First-principles data

In the lab, CuAlSe2 (I-42d) shows a band gap of 2.7 eV.
Q: What does evGW0@r²SCAN give for chalcopyrite copper aluminium diselenide?
A: The calculated direct gap Eg,dir is 2.036 eV.

Task: estimate the HSE06 result for BaP2B2O7 (No. 166).
Answer: calculated direct gap Eg,dir 5.695 eV

Experimentally, unstrained AlP (cubic, F-43m) has a smallest direct gap of 3.6 eV (4.2 K, at Γ point).
Task: estimate the AM05 result for wurtzite aluminium phosphide (No. 186) (+0.8% biaxial strain in the (0001) plane).
Answer: calculated direct gap Eg,dir 2.200 eV

Task: estimate the revPBE0 result for Hg3CdSe2Te2 (No. 35) (on the lattice of MgHg3Se2Te2) (remark: doubtful: the run may have ended in a false, metastable or unconverged electronic or spin state).
Answer: calculated direct gap Eg,dir 0.431 eV

Q: What does GW (G0W0@PBEsol) give for Al5PAsSb3 (No. 44)?
A: The calculated direct gap Eg,dir is 1.573 eV.

Task: estimate the DD-r²SCANH result for Rb2SeCl4IBr (I4mm).
Answer: calculated direct gap Eg,dir 3.586 eV

Task: estimate the r²SCAN+D3(BJ) result for InGaAt6 (C2).
Answer: calculated direct gap Eg,dir 1.090 eV

Task: estimate the CAM-B3LYP+SOC result for AgCuCdSiTe4 (I-4) (+2% biaxial strain in the (110) plane).
Answer: calculated direct gap Eg,dir 3.131 eV, strain energy Es 6.379 meV atom⁻¹ and average in-plane stress (tensile positive) 1.646 GPa

Q: What does evGW@r²SCAN give for ZnMg3O4 (No. 65) (+2% biaxial strain in the (001) plane, other dimensions held)?
A: The calculated direct gap Eg,dir is 6.589 eV.

Task: estimate the HSE06 result for HgZnSe2 (No. 8) (+2% uniaxial strain along [001], other dimensions held).
Answer: calculated direct gap Eg,dir 0.846 eV

Task: estimate the HSE06 result for Al2GaScN4 (No. 111).
Answer: calculated direct gap Eg,dir 4.697 eV

Measurements on unstrained CaF2 (Fm-3m) find a smallest direct gap of 12.1 eV (far-UV reflectance).
Q: What does HSE06 give for CaF2 (calcium difluoride) (No. 225) (+1.12% shear strain between [110] and [001])?
A: The calculated direct gap Eg,dir is 9.574 eV, the strain energy Es is 0.233 meV atom⁻¹ and the shear stress σs is 0.351 GPa.

Experimentally, Al2O3 (R-3c) has a band gap of 8.8 eV.
Q: What does r²SCAN0 give for Al2O3 (P63/mmc)?
A: The calculated direct gap Eg,dir is 7.480 eV.

Q: What does HSE06 give for Ga3As2Sb (No. 156)?
A: The calculated direct gap Eg,dir is 0.301 eV.

Task: estimate the WC result for GaLaSe2 (No. 6).
Answer: calculated direct gap Eg,dir 1.086 eV

Q: What does mBJ give for TiSiC2 (P-4m2) (+1% uniaxial strain along [001])?
A: The calculated direct gap Eg,dir is 0.927 eV.

Task: estimate the TASK result for Cd3HgS2Se2 (R3m) (+2% biaxial strain in the (10-10) plane).
Answer: calculated direct gap Eg,dir 1.149 eV

Task: estimate the HSE12s result for Al2ScYN4 (No. 12) (+1.2% biaxial strain in the (010) plane).
Answer: calculated direct gap Eg,dir 2.821 eV

Task: estimate the DD-RSH-CAM result for Ca2Ba2SiGeS8 (No. 6).
Answer: calculated direct gap Eg,dir 4.520 eV

Task: estimate the HSE06 result for ScLuGe2O7 (No. 5) (on the lattice of LaScGe2O7).
Answer: calculated direct gap Eg,dir 5.490 eV

Q: What does HSE12 give for PdS2Cl6 (No. 2)?
A: The calculated direct gap Eg,dir is 3.549 eV.

Task: estimate the HSE06 result for NbTaK2O6 (No. 44) (-2% biaxial strain in the (010) plane) (remark: doubtful: the cell's symmetry or starting geometry may have kept it from a lower structure).
Answer: calculated direct gap Eg,dir 3.175 eV

As measured, unstrained ZnSe (wurtzite, P63mc) has a band gap of 2.8 eV.
Task: estimate the WC result for wurtzite zinc(II) selenide (+5.4% shear strain between [11-20] and [1-100]).
Answer: calculated direct gap Eg,dir 1.400 eV

Task: estimate the HSE06 result for Sb2ScAlO6 (R3m) (+1.5% shear strain between [1-100] and [0001]).
Answer: calculated direct gap Eg,dir 4.465 eV

In experiments on unstrained RuGe (B20 cubic, P213), the band gap is 0.15 eV (ceramic, electrical resistivity).
Task: estimate the HSE06 result for B20 RuGe (-1% uniaxial strain along [110]).
Answer: calculated direct gap Eg,dir 0.715 eV

Task: estimate the GW (G0W0@r²SCAN) result for AlAuScLi (No. 216) (on the lattice of LiScAuGa).
Answer: calculated direct gap Eg,dir 1.519 eV

Task: estimate the DD-RSH-CAM result for Al2Ga2SbAs3 (Pmm2) (+0.75% biaxial strain in the (001) plane).
Answer: calculated direct gap Eg,dir 1.386 eV

Task: estimate the DD-r²SCANH result for Cs2AuF (Cmcm).
Answer: calculated direct gap Eg,dir 1.120 eV

Q: What does HSE06 give for PbSr3O4 (No. 38) (+4.5% biaxial strain in the (100) plane)?
A: The calculated direct gap Eg,dir is 2.857 eV.

Q: What does DD-r²SCANH give for GaKBr3 (No. 12) (on the lattice of RbGaBr3)?
A: The calculated direct gap Eg,dir is 5.836 eV.

As measured, LaSeF (P4/nmm) has a band gap of 2.3 eV (powder, diffuse reflectance).
Q: What does r2SCAN give for PbFCl-type LaSeF (P4/nmm)?
A: The calculated direct gap Eg,dir is 1.648 eV.

Q: What does LDA give for half-Heusler PtTiGe (No. 216) (+1.6% biaxial strain in the (001) plane, other dimensions held)?
A: The calculated direct gap Eg,dir is 1.658 eV.